Task: estimate the r2SCAN+D3(BJ) result for SbAsTe3 (C2/m).
Answer: lattice parameter a 14.71 Å, unit cell dimension b 4.149 Å, lattice constant c 10.31 Å, crystallographic density D_x 6.158 g/cc, average nearest-neighbor distance ⟨d_NN⟩ 2.810 Å and β (conventional cell) 96.78 °

Q: What does r2SCAN+rVV10 give for Si (Pm-3m) (started as Pm-3m)?
A: The lattice parameter a is 2.523 Å, the crystallographic density D_x is 2.905 g/cc, the average nearest-neighbor distance ⟨d_NN⟩ is 2.523 Å and the shortest interatomic distance involving Si is 2.523 Å.
When Si (phase not stated) is measured, the density is 2.33 g/cm³ (77 K).

Task: estimate the HSE06 hybrid DFT result for rhombohedral CdHfO3 (R-3, No. 148).
Answer: lattice parameter a 5.502 Å, lattice constant c 15.03 Å, crystallographic density D_x 8.572 g/cc and average nearest-neighbor distance ⟨d_NN⟩ 2.078 Å

Q: What does r2SCAN+rVV10 give for C10H14O4Pt (P-1)?
A: The lattice parameter a is 5.701 Å, the unit cell dimension b is 6.783 Å, the lattice constant c is 7.897 Å, the crystallographic density D_x is 2.502 g/cc, the average nearest-neighbor distance ⟨d_NN⟩ is 1.173 Å and the minimum distance from C to its nearest neighbors is 1.082 Å.
Experimentally, C10H14O4Pt (P-1) has a = 5.724, b = 7.075, c = 7.942 Å (single crystal, 200 K, single-crystal X-ray diffraction, on the paper's own axes).

Q: What does DFT (PBEsol) give for monoclinic Li2BeSiTe4 (C2, No. 5)?
A: The lattice parameter a is 8.896 Å, the unit cell dimension b is 10.87 Å, the lattice constant c is 6.291 Å, the crystallographic density D_x is 4.335 g/cc and the average nearest-neighbor distance ⟨d_NN⟩ is 2.520 Å.

Task: estimate the DFT (PBEsol) result for KNaMnCl6 (C2) (spins parallel).
Answer: lattice parameter a 6.699 Å, unit cell dimension b 11.60 Å, lattice constant c 6.453 Å, crystallographic density D_x 2.183 g/cc and average nearest-neighbor distance ⟨d_NN⟩ 2.412 Å

Task: estimate the DFT (PBEsol) result for rhombohedral Ta2VFe3 (R-3m, No. 166) (spins 120° order).
Answer: lattice parameter a 4.877 Å, lattice constant c 11.20 Å, crystallographic density D_x 12.53 g/cc and average nearest-neighbor distance ⟨d_NN⟩ 2.461 Å

Q: What does r2SCAN meta-GGA give for tarbuttite (HZn2PO5)?
A: The lattice parameter a is 5.535 Å, the unit cell dimension b is 5.687 Å, the lattice constant c is 6.480 Å, the crystallographic density D_x is 4.152 g/cc and the average nearest-neighbor distance ⟨d_NN⟩ is 1.510 Å.
In experiments on it, a = 5.554, b = 5.699, c = 6.473 Å (powder X-ray diffraction, on the paper's own axes) and the density is 4.11 g/cm³ (tarbuttite, calculated from X-ray cell).

Q: What does r2SCAN meta-GGA give for tetragonal Y2CoPdC (P4/mmm, No. 123) (+1% biaxial strain in the (001) plane)?
A: The lattice parameter a is 5.017 Å, the lattice constant c is 3.562 Å, the crystallographic density D_x is 6.578 g/cc, the average nearest-neighbor distance ⟨d_NN⟩ is 2.331 Å, the minimum distance from Co to its nearest neighbors is 1.781 Å and the maximum first-shell bond length around cobalt is 1.781 Å.

Task: estimate the DFT (PBEsol) result for trigonal CrMoCN (P3m1, No. 156) (+2% biaxial strain in the (0001) plane).
Answer: lattice parameter a 2.837 Å, lattice constant c 5.351 Å, crystallographic density D_x 7.743 g/cc, average nearest-neighbor distance ⟨d_NN⟩ 2.085 Å, minimum distance from N to its nearest neighbors 2.068 Å and maximum first-shell bond length around nitrogen 2.168 Å

Q: What does r2SCAN meta-GGA give for orthorhombic AgGaTe2 (Amm2, No. 38) (-0.8% uniaxial strain along [010])?
A: The lattice parameter a is 8.944 Å, the unit cell dimension b is 8.763 Å, the lattice constant c is 12.70 Å, the crystallographic density D_x is 5.777 g/cc, the average nearest-neighbor distance ⟨d_NN⟩ is 2.661 Å and the minimum distance from Ga to its nearest neighbors is 2.612 Å.
When unstrained AgGaTe2 (chalcopyrite, I-42d) is measured, the density is 6.05 g/cm³ (X-ray).

Q: What does rev-vdW-DF2 give for triclinic SeO2 (P1, No. 1)?
A: The lattice parameter a is 4.255 Å, the unit cell dimension b is 4.419 Å, the lattice constant c is 5.211 Å, the crystallographic density D_x is 3.859 g/cc, the average nearest-neighbor distance ⟨d_NN⟩ is 1.712 Å and the shortest interatomic distance involving Se is 1.646 Å.
Experiment gives SeO2 (selenolite, P42/mbc) a density of 4.162 g/cm³.

Q: What does r2SCAN+D3(BJ) give for C14H18Br2N2Pd (P-1) (at 6 GPa)?
A: The lattice parameter a is 6.497 Å, the unit cell dimension b is 7.378 Å, the lattice constant c is 7.695 Å, the crystallographic density D_x is 2.687 g/cc, the average nearest-neighbor distance ⟨d_NN⟩ is 1.223 Å and the minimum distance from C to its nearest neighbors is 1.077 Å.
Experiment gives C14H18Br2N2Pd (P-1) a = 7.746, b = 7.879, c = 7.913 Å (single crystal, 100 K, single-crystal X-ray diffraction, on the paper's own axes).

Task: estimate the HSE06+D3 result for monoclinic C8H4N2Se2 (P2_1/c, No. 14) (at 0.5 GPa).
Answer: lattice parameter a 4.067 Å, unit cell dimension b 15.82 Å, lattice constant c 7.245 Å, crystallographic density D_x 2.409 g/cc, average nearest-neighbor distance ⟨d_NN⟩ 1.280 Å and minimum distance from N to its nearest neighbors 1.282 Å

Q: What does r2SCAN meta-GGA give for orthorhombic Ti3Ga3Al2 (Pmmm, No. 47)?
A: The lattice parameter a is 3.852 Å, the unit cell dimension b is 4.019 Å, the lattice constant c is 8.044 Å, the crystallographic density D_x is 5.423 g/cc and the average nearest-neighbor distance ⟨d_NN⟩ is 2.715 Å.

Q: What does r2SCAN+D3(BJ) give for monoclinic C2N2O6S2 (C2/c, No. 15) (at 4.5 GPa)?
A: The lattice parameter a is 6.390 Å, the unit cell dimension b is 7.407 Å, the lattice constant c is 11.02 Å, the crystallographic density D_x is 2.711 g/cc, the average nearest-neighbor distance ⟨d_NN⟩ is 1.348 Å and the minimum distance from C to its nearest neighbors is 1.277 Å.

Q: What does r2SCAN meta-GGA give for orthorhombic SnPbSeTe (Pmmm, No. 47) (at 2 GPa)?
A: The lattice parameter a is 6.211 Å, the unit cell dimension b is 6.211 Å, the lattice constant c is 6.215 Å, the crystallographic density D_x is 7.377 g/cc, the average nearest-neighbor distance ⟨d_NN⟩ is 3.105 Å and the Pb-site bond length averaged over the 6 nearest neighbours is 3.106 Å.

Task: estimate the r2SCAN+D3(BJ) result for VZrPt2S8 (P3m1).
Answer: lattice parameter a 3.528 Å, lattice constant c 21.47 Å, crystallographic density D_x 5.660 g/cc, average nearest-neighbor distance ⟨d_NN⟩ 2.428 Å, minimum distance from V to its nearest neighbors 2.414 Å and maximum first-shell bond length around vanadium 2.423 Å

Task: estimate the r2SCAN meta-GGA result for rhombohedral CdIn2SiO6 (R3, No. 146) (+4.5% uniaxial strain along [0001]).
Answer: lattice parameter a 5.361 Å, lattice constant c 27.66 Å, crystallographic density D_x 6.743 g/cc, average nearest-neighbor distance ⟨d_NN⟩ 1.921 Å, minimum distance from In to its nearest neighbors 2.065 Å and maximum first-shell bond length around indium 2.339 Å

Q: What does r2SCAN meta-GGA give for hexagonal ScPd6Sn2 (P-62m, No. 189)?
A: The lattice parameter a is 7.484 Å, the lattice constant c is 3.114 Å, the crystallographic density D_x is 10.12 g/cc and the average nearest-neighbor distance ⟨d_NN⟩ is 2.680 Å.

Task: estimate the r2SCAN meta-GGA result for rhombohedral ordered Hf0.75Zr0.25O2 (R-3m, No. 166) (at 5 GPa).
Answer: lattice parameter a 3.549 Å, lattice constant c 34.77 Å, crystallographic density D_x 9.915 g/cc, average nearest-neighbor distance ⟨d_NN⟩ 2.165 Å, minimum distance from Hf to its nearest neighbors 2.161 Å and maximum first-shell bond length around hafnium 2.171 Å

Task: estimate the r2SCAN meta-GGA result for cubic W3Pb (Pm-3n, No. 223) (+1% biaxial strain in the (111) plane).
Answer: lattice parameter a 5.190 Å, crystallographic density D_x 18.03 g/cc, average nearest-neighbor distance ⟨d_NN⟩ 2.670 Å, minimum distance from Pb to its nearest neighbors 2.893 Å, maximum first-shell bond length around lead 2.909 Å and strain along the (111) plane normal -1.186 %

Q: What does r2SCAN+rVV10 give for rhombohedral Ag2WBr6 (R-3, No. 148) (+1.5% biaxial strain in the (0001) plane)?
A: The lattice parameter a is 7.009 Å, the lattice constant c is 17.28 Å, the crystallographic density D_x is 5.956 g/cc, the average nearest-neighbor distance ⟨d_NN⟩ is 2.584 Å, the minimum distance from Br to its nearest neighbors is 2.523 Å and the maximum first-shell bond length around bromine is 2.987 Å.

Task: estimate the r2SCAN meta-GGA result for Cd5Zn2Se2Te5 (R3m) (+2.4% uniaxial strain along [0001]).
Answer: lattice parameter a 4.426 Å, lattice constant c 78.77 Å, crystallographic density D_x 5.551 g/cc, average nearest-neighbor distance ⟨d_NN⟩ 2.716 Å, minimum distance from Se to its nearest neighbors 2.642 Å and maximum first-shell bond length around selenium 2.703 Å

Task: estimate the HSE06+D3 result for triclinic C8H16N2O8S2 (P-1, No. 2) (-0.5% uniaxial strain along [001]).
Answer: lattice parameter a 5.257 Å, unit cell dimension b 6.536 Å, lattice constant c 10.38 Å, crystallographic density D_x 1.697 g/cc, average nearest-neighbor distance ⟨d_NN⟩ 1.141 Å and minimum distance from S to its nearest neighbors 1.337 Å
Experiment gives C8H16N2O8S2 (P-1) a = 5.254, b = 6.59, c = 10.342 Å (single crystal, 125 K, single-crystal X-ray diffraction, on the paper's own axes).

Task: estimate the r2SCAN meta-GGA result for tetragonal Sc2ZrIn (P4/mmm, No. 123).
Answer: lattice parameter a 3.343 Å, lattice constant c 8.284 Å, crystallographic density D_x 5.308 g/cc and average nearest-neighbor distance ⟨d_NN⟩ 3.121 Å

Q: What does r2SCAN meta-GGA give for orthorhombic Mn2B (Fddd, No. 70) (+1.5% biaxial strain in the (100) plane)?
A: The lattice parameter a is 4.064 Å, the unit cell dimension b is 7.184 Å, the lattice constant c is 14.38 Å, the crystallographic density D_x is 7.640 g/cc, the average nearest-neighbor distance ⟨d_NN⟩ is 2.114 Å and the minimum distance from B to its nearest neighbors is 2.063 Å.
Experimentally, unstrained Mn2B (orthorhombic, FeCrB type, Fddd) has a density of 7.19 g/cm³ (single crystal, X-ray diffraction).

Q: What does DFT (PBEsol) give for orthorhombic NbFeIrNi (Pmmm, No. 47)?
A: The lattice parameter a is 3.691 Å, the unit cell dimension b is 3.722 Å, the lattice constant c is 3.779 Å, the crystallographic density D_x is 12.79 g/cc, the average nearest-neighbor distance ⟨d_NN⟩ is 2.621 Å and the minimum distance from Ni to its nearest neighbors is 2.621 Å.

Task: estimate the DFT (PBEsol) result for rhombohedral TiRhCoGe (R3m, No. 160) (+0.8% biaxial strain in the (0001) plane).
Answer: lattice parameter a 4.241 Å, lattice constant c 10.20 Å, crystallographic density D_x 8.856 g/cc, average nearest-neighbor distance ⟨d_NN⟩ 2.536 Å, minimum distance from Co to its nearest neighbors 2.517 Å and maximum first-shell bond length around cobalt 2.602 Å

Q: What does DFT (PBEsol) give for ScMnF5 (C2/c)?
A: The lattice parameter a is 8.811 Å, the unit cell dimension b is 6.446 Å, the lattice constant c is 7.751 Å, the crystallographic density D_x is 3.285 g/cc, the average nearest-neighbor distance ⟨d_NN⟩ is 1.998 Å and the β (conventional cell) is 116.5 °.

Q: What does r2SCAN meta-GGA give for orthorhombic Nb5Ir7 (Pmm2, No. 25) (-1.2% uniaxial strain along [010])?
A: The lattice parameter a is 2.837 Å, the unit cell dimension b is 13.55 Å, the lattice constant c is 4.849 Å, the crystallographic density D_x is 16.13 g/cc, the average nearest-neighbor distance ⟨d_NN⟩ is 2.737 Å and the minimum distance from Ir to its nearest neighbors is 2.704 Å.

Task: estimate the rev-vdW-DF2 result for monoclinic ordered As2Te1.5S1.5 (Cm, No. 8).
Answer: lattice parameter a 13.56 Å, unit cell dimension b 3.841 Å, lattice constant c 9.671 Å, crystallographic density D_x 5.164 g/cc, average nearest-neighbor distance ⟨d_NN⟩ 2.510 Å and β (conventional cell) 96.19 °